Calculated properties

Sr2SbNbO6 [P4/mmm, tetragonal] | DFT-PBE | ρ 5.486 g/cm^3 | mean NN distance 2.220 Å | lattice parameter a 4.190 Å | c lattice constant 8.380 Å | Sb-site bond length averaged over the 6 nearest neighbours 2.144 Å
tetragonal iron monotelluride | rev-vdW-DF2 | ρ 7.200 g/cm^3 | mean NN distance 2.566 Å | lattice parameter a 3.616 Å | c lattice constant 6.472 Å | shortest Fe–X distance (X any atom) 2.557 Å [experiment: density = 6.8 g/cm³ (tetragonal, 298 K), a = 3.822, c = 6.281 Å (tetragonal, polycrystal, 300 K, XRD Rietveld refinement)]
Sn2AuAg [P-3m1, trigonal] | DFT-PBE | ρ 9.399 g/cm^3 | mean NN distance 2.857 Å | lattice parameter a 4.410 Å | c lattice constant 5.688 Å | Au-site bond length averaged over the 8 nearest neighbours 2.863 Å
Zn2Cd3BeS6 [P3m1, trigonal] | DFT-PBEsol | ρ 4.398 g/cm^3 | mean NN distance 2.334 Å | lattice parameter a 3.872 Å | c lattice constant 19.46 Å | Be-site bond length averaged over the 4 nearest neighbours 2.251 Å
altaite (lead(II) telluride), ε_biax = -1% in the (110) plane | DFT-PBE | ρ 7.973 g/cm^3 | mean NN distance 3.249 Å | smallest first-neighbour distance of tellurium 3.249 Å | first-shell Te bond distance (max.) 3.276 Å | out-of-plane strain normal to (110) 0.681 % [experiment: unstrained PbTe (Fm-3m): density = 8.2379 g/cm³ (single crystal, 303.2 K)]
CdZn2Ca3S3Se3 [P31m, trigonal] | DFT (r2SCAN) | ρ 3.458 g/cm^3 | mean NN distance 2.494 Å | lattice parameter a 7.492 Å | c lattice constant 6.880 Å | Ca-site bond length averaged over the 4 nearest neighbours 2.704 Å
Ge2Ga2Te5 [Cm, monoclinic] | DFT-PBE | ρ 5.876 g/cm^3 | mean NN distance 2.742 Å | lattice parameter a 13.30 Å | b 5.908 Å | c lattice constant 9.137 Å | β (conventional cell) 133.4 degrees
Fe2Ge3 [P-4c2, tetragonal] | DFT (r2SCAN) | ρ 8.187 g/cm^3 | mean NN distance 2.305 Å | lattice parameter a 5.485 Å | c lattice constant 8.887 Å | average distance from the Fe site to its first coordination shell 2.409 Å [experiment: a = 5.585, c = 8.94 Å]
tantalum monocarbide [P3m1, trigonal] | DFT-PBEsol | ρ 11.67 g/cm^3 | mean NN distance 2.068 Å | lattice parameter a 3.439 Å | c lattice constant 13.41 Å | Ta-site bond length averaged over the 4 nearest neighbours 2.076 Å [experiment: TaC (Fm-3m): density = 14.48 g/cm³ (theoretical density)]
B2 CoGa [Pm-3m] | DFT-PBEsol | ρ 9.188 g/cm^3 | mean NN distance 2.472 Å | lattice parameter a 2.854 Å | Ga-site bond length averaged over the 8 nearest neighbours 2.472 Å [experiment: a = 2.86 Å (B2)]
Ru2ScNaO6 [I-42m, tetragonal] | DFT-PBEsol | ρ 5.590 g/cm^3 | mean NN distance 2.002 Å | lattice parameter a 5.424 Å | c lattice constant 7.392 Å | Na-site bond length averaged over the 20 nearest neighbours 2.946 Å
bcc elemental sodium | DFT-PBEsol | ρ 1.063 g/cm^3 | mean NN distance 3.599 Å | lattice parameter a 4.156 Å | Na-site bond length averaged over the 8 nearest neighbours 3.599 Å [experiment: density = 0.97 g/cm³ (β, bcc, 293 K), a = 4.29 Å (bcc, 298 K)]
NbZr3N4 [Cmmm] | DFT-PBE | ρ 7.449 g/cm^3 | mean NN distance 2.271 Å | lattice parameter a 6.430 Å | b 9.093 Å | c lattice constant 3.223 Å | Nb-site bond length averaged over the 6 nearest neighbours 2.269 Å
cubic indium(III) nitride | DFT-PBE | ρ 6.681 g/cm^3 | mean NN distance 2.183 Å | lattice parameter a 5.041 Å | In-site bond length averaged over the 4 nearest neighbours 2.183 Å [experiment: density = 6.97 g/cm³ (cubic, X-ray), a = 4.98 Å (3C, 298 K)]
HfTiSi2 [Pmmm, orthorhombic] | DFT-PBEsol | ρ 7.551 g/cm^3 | mean NN distance 2.687 Å | lattice parameter a 3.754 Å | b 3.844 Å | Hf-site bond length averaged over the 12 nearest neighbours 2.810 Å
CuNi2Ir [Cmcm, orthorhombic] | DFT-PBE | ρ 12.76 g/cm^3 | mean NN distance 2.543 Å
tellurium(II) bromide [P42/mnm, tetragonal] | r2SCAN+D3(BJ) | ρ 3.756 g/cm^3 | mean NN distance 2.781 Å | lattice parameter a 8.116 Å | c lattice constant 3.858 Å | Br-site bond length averaged over the 2 nearest neighbours 2.781 Å [experiment: TeBr2 (phase not stated): density = 5.24 g/cm³]
M-type lutetium orthotantalate [C2/c, monoclinic], 5 GPa | DFT (r2SCAN) | ρ 10.02 g/cm^3 | mean NN distance 1.952 Å | shortest Ta–X distance (X any atom) 1.863 Å [experiment: LuTaO4 (phase not stated) at ambient pressure: density = 9.75 g/cm³]
LuLaS3 [P3m1, trigonal] | DFT-PBE | ρ 5.559 g/cm^3 | mean NN distance 2.753 Å | lattice parameter a 4.473 Å | c lattice constant 7.068 Å | Lu-site bond length averaged over the 4 nearest neighbours 2.641 Å
SnHfS2Se2 [P-3m1] | PBE+D3(BJ) | ρ 6.178 g/cm^3 | mean NN distance 2.626 Å | lattice parameter a 3.692 Å | c lattice constant 11.82 Å | Hf-site bond length averaged over the 6 nearest neighbours 2.662 Å
InSb3Se3Te3 [Cm] | PBE+D3(BJ) | ρ 6.247 g/cm^3 | mean NN distance 2.761 Å | lattice parameter a 14.66 Å | b 4.056 Å | c lattice constant 9.867 Å | β (conventional cell) 94.61 degrees
double perovskite Cs2AgInF6 [Fm-3m], -1.5% uniaxial strain along [001] | DFT (r2SCAN) | ρ 5.409 g/cm^3 | mean NN distance 2.338 Å | smallest first-neighbour distance of silver 2.375 Å | first-shell Ag bond distance (max.) 2.461 Å | strain averaged over the two transverse directions 0.550 %
hcp Pd [P63/mmc] | DFT-PBE | ρ 11.49 g/cm^3 | mean NN distance 2.766 Å | lattice parameter a 2.766 Å | c lattice constant 4.641 Å | Pd-site bond length averaged over the 12 nearest neighbours 2.791 Å [experiment: Pd (Fm-3m): density = 12.02 g/cm³ (wrought metal)]
InLiTl2Cl6 [P-3m1, trigonal] | DFT-PBE | ρ 4.324 g/cm^3 | mean NN distance 2.704 Å | lattice parameter a 7.201 Å | c lattice constant 6.356 Å | Li-site bond length averaged over the 6 nearest neighbours 2.614 Å